DFT results

1. NbMo7 (C2/m): RPBE electronic density of states near the Fermi level (within about 0.2 eV) 0.579 states/eV per atom
2. cubic SrTiO3 (Pm-3m): optB88-vdW modulus of rigidity (Hill average) 113.4 GPa, E$_{VRH}$ 280.5 GPa, elastic constant C$_{11}$ 329.3 GPa, elastic constant C$_{12}$ 102.1 GPa, elastic constant C$_{44}$ 113.2 GPa; vs experimental value: shear modulus 115 GPa, Young's modulus 267 GPa, C11 318.1 GPa (single crystal, 293 K, ultrasonic), C12 102.7 GPa (single crystal, 300 K), C44 123.6 GPa (cubic, single crystal)
3. rhombohedral Li$_3$VF$_6$ (R$\bar{3}$): DFT (PBE) a-axis lattice constant 8.614 Å, c-axis lattice parameter 10.15 Å, density ρ 2.837 g/cc, mean distance to the closest neighbouring atom 1.939 Å
4. orthorhombic ordered In$_{0.5}$Ga$_{0.5}$Sb (Pmc2$_1$): PET-OMat-S+D3(BJ) (machine-learned potential) formation energy per atom 0.0 eV atom⁻¹
5. trigonal ordered Zn$_{0.5}$Cd$_{0.5}$Se (P3m1), +1.2% biaxial strain parallel to (0001): DFT (PBE) a-axis lattice constant 4.249 Å, c-axis lattice parameter 13.77 Å, density ρ 5.179 g/cc, mean distance to the closest neighbouring atom 2.556 Å, shortest center-to-vertex distance in the Zn coordination polyhedron 2.484 Å, distance from Zn to its farthest first-shell neighbor 2.563 Å
6. antiperovskite Fe$_3$GaC, AFM stacking of FM (111) layers: DFT (PBEsol) net magnetic moment μ 0.0 μB per atom
7. ScAl2P3 (P-6m2): MACE-MPA-0 (machine-learned potential) formation energy per atom -0.7 eV atom⁻¹
8. Nb4N5 (I4/m), -1.5% biaxial strain in the (100) plane: PET-MAD-S 1.6 (machine-learned potential) strain-induced change in total energy 9.044 meV atom⁻¹, average in-plane normal stress (+ tensile, − compressive) -8.679 GPa
9. Chevrel-phase Mo$_6$CoSe$_8$: MACE-MPA-0 (machine-learned potential) (remark: without LO-TO splitting) highest optical phonon frequency at Γ 272 cm^-1
10. orthorhombic ordered Cd$_{0.25}$Zn$_{0.75}$Se$_{0.75}$Te$_{0.25}$ (Pmm2): PET-OMAD-S+D3(BJ) (machine-learned potential) formation energy per atom -0.5 eV atom⁻¹
11. Rh, under an applied pressure of 7.5 GPa: DFT (PBEsol) atomic volume 13 A^3/atom; vs experimental value: Rh (Fm-3m) at ambient pressure: volume 13.75 Å³/atom (diffraction)
12. W3Mo2 (Fmmm), -2% biaxial strain in the (001) plane: PET-MAD-S 1.6 (machine-learned potential) strain-induced change in total energy 16.78 meV atom⁻¹, average in-plane normal stress (+ tensile, − compressive) -8.635 GPa
13. In2S3 (R-3c): PET-MAD-S 1.6 (machine-learned potential) formation energy per atom -0.8 eV atom⁻¹; vs experimental value: In2S3 (I41/amd): formation enthalpy -0.74 eV/atom (298 K, thermochemical tables)
14. trigonal ordered Ta$_{0.5}$Nb$_{0.5}$N (P3m1): WC electronic density of states near the Fermi level (within about 0.2 eV) 0.252 states/eV per atom, ⟨v$_F$⟩ 3.218 10⁵ m/s
15. rhombohedral LaScAl$_2$N$_4$ (R$\bar{3}$m): DFT (PBEsol) calculated bandgap energy 0.0 eV
16. SnWO5 (Pm), +2.4% uniaxial strain along [001]: DFT (PBE) atomic volume 14 A^3/atom
17. cubic CsF (F$\bar{4}$3m): B3PW91 calculated min. direct gap 7.593 eV
18. W2Mo2Se5Te3 (P3m1), -2% uniaxial strain along [11-20]: rev-vdW-DF2 average transverse strain 0.376 %
19. rhombohedral ordered CdSe$_{0.25}$Te$_{0.75}$ (R3m): DFT (PBEsol) hole effective mass (harmonic mean over directions) 0.114 m_0
20. HfZrGe2O8 (I-4m2), -4.5% biaxial strain in the (001) plane, other dimensions held: PBE0@PBE calculated min. direct gap 7.348 eV
21. AlBN2 (Pmmn), at 1.5 GPa: rev-vdW-DF2 atomic volume 9 A^3/atom
22. orthorhombic AlGaO$_3$ (Pnma), keeping the ScGaO$_3$ lattice: DFT (PBEsol) electron band mass 0.23 m_0
23. Au4AlGa3O8 (P-3m1): MACE-MPA-0 (machine-learned potential) formation energy per atom -1.5 eV atom⁻¹
24. beta-NiZn (Pm-3m), -2.4% uniaxial strain along [001]: r2SCAN meta-GGA atomic volume 12 A^3/atom; vs experimental value: unstrained NiZn (Pm-3m): volume 12.30 Å³/atom (diffraction)
25. orthorhombic Ga$_4$As$_3$Bi (Pmm2), biaxially strained by +1.5% in the (001) plane, cell otherwise fixed: PBE+D3(BJ) electronic density of states near the Fermi level (within about 0.2 eV) 0.017 states/eV per atom
26. tetragonal Mn$_2$Al$_2$PbSi (P4mm), ferromagnetically ordered: DFT-LDA formation energy per atom 0.0 eV atom⁻¹
27. orthorhombic TiVSi$_4$ (Amm2): PET-OMat-S (machine-learned potential) incompressibility 142 GPa
28. monoclinic Hf$_2$ZrC$_3$ (P2/m): r2SCAN meta-GGA calculated bandgap energy 0.0 eV
29. monoclinic ordered Sn$_{1.5}$Ge$_{0.5}$C (Cm): vdW-DF-cx (remark: doubtful: it includes the strain energy of another functional's geometry) formation energy per atom 0.7 eV atom⁻¹
30. rhombohedral Ni$_3$SeO$_6$ (R3), keeping the Ni$_3$TeO$_6$ lattice: DFT (PBEsol) mean distance to the closest neighbouring atom 1.964 Å, average Se-site bond length (6 nearest neighbors) 1.958 Å
31. CaCdBe6S8 (P-42m): DFT (PBE) formation energy per atom -0.9 eV atom⁻¹
32. zincblende MgTe: DFT (PBEsol) atomic volume 33 A^3/atom; vs experimental value: MgTe (P63mc): volume 33.00 Å³/atom (diffraction)